- CdZnSnO4 (Imma, #74): revM11 computed smallest direct gap 7.726 eV
- RhPtNi2Ge2 (P4mm, #99): PBEsol elastic constant C33 347.3 GPa, elastic constant C44 54.68 GPa, Drude plasma energy (mean over directions) 3.618 eV, Drude plasma energy (in the basal plane) 3.664 eV, Drude plasma energy (along c) 3.525 eV, resistivity times mean free path, ρλ (mean over directions) 16.17 10⁻¹⁶ Ω m²
- Pd9InSb2 (P-3m1), +4.5% shear strain between [0001] and [1-100]: PBEsol (remark: without LO-TO splitting) highest zone-center phonon frequency 211 cm⁻¹
- Ba3Mg3AsN2H3 (R3, #146): LAK formation energy -0.62 eV per atom
- SrNi2As2 (I4/mmm, #139), under biaxial strain of -1.5% in the (100) plane: PBEsol computed band gap 0.00 eV [lab value: unstrained SrNi2As2 (I4/mmm): band gap 0 eV (a metal, no gap)]
- YCuS2 (R-3m, #166): PBEsol static dielectric constant 10.5
- PbSnO3 (R-3, #148): optB88-vdW (remark: doubtful: it relaxed to a cell whose proportions differ from the given one's by over 8%) formation energy -1.66 eV per atom
- Cu3CdZn2Te6 (P3m1, #156): HSE06 density of states within about 0.4 eV of the Fermi level 0.396 states/eV per atom
- K5PS (P4/mmm, #123): DD-RSH-CAM computed smallest direct gap 1.575 eV
- Hf3Ir6Zn2Ga (Immm, #71): HSE06 formation energy -0.91 eV per atom
- VO3 (R-3m, #166): HSE06 net magnetic moment 0.25 μB per atom
- ZrTi2InB (P4/mmm, #123): PET-OMat-S (machine-learned potential) bulk modulus 117 GPa
- r-BN, at 4.5 GPa: sX-LDA computed band gap 4.81 eV [lab value: BN (3-layer polytype, R3m) at ambient pressure: optical gap 5.95 eV (8 K, micro-photoluminescence)]
- V3Cu (Cmmm): SevenNet-l3i5 (machine-learned potential) lowest optical phonon at the zone centre (negative if imaginary) 79.48 cm⁻¹
- Li2ZnF4 (I4/mmm, #139): TASK mean electron effective mass 0.75 electron masses
- NbW3Se7Te (P3m1, #156): r2SCAN+rVV10 density of states within about 0.4 eV of the Fermi level 0.252 states/eV per atom